With GGA-PBEsol, we obtain for Cd2PCl2 [C2/m] a lowest optical phonon at the zone centre (negative if imaginary) of -42.65 cm⁻¹, a mean electronic relative permittivity of 5.692 and a long-wavelength refractive index (mean over directions) of 2.386.
With MACE-MPA-0+D3(BJ) (machine-learned potential), we obtain for SrCd5O6 [C2/m] an elastic Debye temperature of 335.4 K.
Experimentally, YInO3 (P63cm) has a band gap of 3.8 eV (powder, diffuse reflectance edge). With HSE, we obtain for orthorhombic YInO3 a calculated band gap of 4.30 eV.
Calculations on TiCoSi [P4/nmm] (under 10 GPa) with LDA yield a lowest optical phonon at the zone centre (negative if imaginary) of 180.7 cm⁻¹.